DFT results

formula & space group & case & experiment & method & remark & result \\
\hline
W$_{2}$Se$_{3}$S & Cm & ε$_{biax}$ = +1.6% in the (001) plane & - & rev-vdW-DF2 & - & strain energy 6.801 meV per atom; average in-plane normal stress (+ tensile, − compressive) 3.550 GPa \\
rock-salt NaF & Fm-3m & - & band gap 11.6 eV (NaCl structure) & HSE06@PBE & - & computed minimum direct band gap 8.509 eV \\
Hf3TaSe7Te & P3m1 & -3% uniaxial strain along [0001] & - & GGA-PBE & - & D(E) averaged from about 0.4 eV below to about 0.4 eV above E$_{F}$ 0.284 states/eV per atom \\
Ti$_{3}$SrBa$_{2}$O$_{9}$ & Cmmm & (001) in-plane biaxial strain of +1%, no out-of-plane cell relaxation & - & GGA-PBEsol & - & average in-plane normal stress (+ tensile, − compressive) 4.114 GPa \\
Zn$_{2}$HgCdTe$_{4}$ & R3m & ε$_{biax}$ = +1.5% in the (0001) plane & - & GGA-PBEsol & - & lattice parameter a 4.509 Å; cell parameter along the c axis 43.24 Å; calculated density 6.244 g/cm^3; nearest-neighbor distance averaged over all atoms 2.702 Å; smallest first-neighbour distance of cadmium 2.791 Å; longest Cd–neighbour distance in the first coordination sphere 2.810 Å \\
CaRuO3 & Imma & - & CaRuO3 (Pnma): band gap 0 eV (a metal, no gap) & HSEsol & - & computed electronic band gap 0.0 eV \\
CeO & Fm$\bar{3}$m & (111) in-plane biaxial strain of -1.5%, no out-of-plane cell relaxation & - & PBE+SOC & doubtful & D(E) averaged from about 0.2 eV below to about 0.2 eV above E$_{F}$ 1.460 states/eV per atom \\
Li2Ag4O3 & P-3m1 & at 8 GPa & - & GGA-PBEsol & - & lattice parameter a 2.988 Å; cell parameter along the c axis 13.32 Å; calculated density 7.952 g/cm^3; nearest-neighbor distance averaged over all atoms 2.122 Å; smallest first-neighbour distance of lithium 1.859 Å; longest Li–neighbour distance in the first coordination sphere 1.859 Å \\